Computed values

PBEsol predicts that MgCd2Sn [P4/mmm] (lattice fixed to that of MgAg2Sn) (remark: without LO-TO splitting) has a highest Γ-point phonon frequency of 240 1/cm. rSCAN predicts that Ga2S3 [R-3c] (lattice fixed to that of In2S3) has an electronic DOS in a window of about ±0.2 eV centered on the Fermi energy of 0.159 states/eV per atom. r2SCAN+SOC gives YCu4Zn2 [I4/mmm] (+2.25% biaxial strain in the (001) plane) a volume of 14.9 Å³ per atom. HSE06+D3(BJ) predicts that bulk Janus 3R-MoSSe (+1.5% isotropic strain within the (0001) plane) has a calculated energy band gap of 1.08 eV. In experiments on MoSSe (P3m1), the optical gap is 1.68 eV (film, 1 layer, photoluminescence). PET-OMat-S (machine-learned potential) gives NiSn [P63/mmc] a volume of 17.4 Å³ per atom. In experiments on NiSn (P63/mmc), the volume is 18.18 Å³/atom (diffraction). PET-OMAD-S (machine-learned potential) predicts that Zr2RuAl3 [R-3m] has a ΔHf of -0.60 eV per atom. BEEF-vdW gives KrCl2 [P42/mnm] a ΔHf of -0.06 eV per atom. HISS gives Ta2SiC [Immm] (remark: without LO-TO splitting) a highest Γ-point phonon frequency of 790 1/cm. PET-MAD-S 1.6+D3(BJ) (machine-learned potential) predicts that ordered In0.25Al0.75Sb0.5As0.5 [Cm] (+1.6% biaxial (010) strain at constant perpendicular cell length) (remark: without LO-TO splitting) has a highest Γ-point phonon frequency of 342 1/cm. PBEsol gives Ir4Ni [Immm] a Debye temperature from elastic wave velocities of 428.6 K. SG4 predicts that La3O4At [P4/mmm] has an effective mass of electrons of 0.28 m₀. PBEsol gives AsO2 [C2/c] a lowest ω_opt(Γ) (< 0 if imaginary) of 83.01 1/cm, an average lattice thermal conductivity at 300 K of 7.506 W m-1 K-1 and an orientation-averaged phonon thermal conductivity at 300 K for isotopically pure material of 7.508 W m-1 K-1. PBEsol gives BaSr3SnGe3 [Pmm2] a ΔHf of -0.66 eV per atom. r2SCAN+D3(BJ)-ATM predicts that Sc2InAlGa2N6 [Pm] has a calculated energy band gap of 1.73 eV. PBEsol predicts that TiRuGe [P-6m2] has an elastic modulus C13 of 96.49 GPa, an elastic modulus C33 of 268.8 GPa, an elastic modulus C44 of 22.93 GPa, an intraband plasma frequency ωp (isotropic average) of 5.020 eV, a ħω_p,ab of 4.989 eV and a Drude ħω_p (c-axis component) of 5.083 eV. optB88-vdW gives Pt2Al3 [R-3m] (remark: doubtful) an electronic DOS in a window of about ±0.2 eV centered on the Fermi energy of 0.325 states/eV per atom.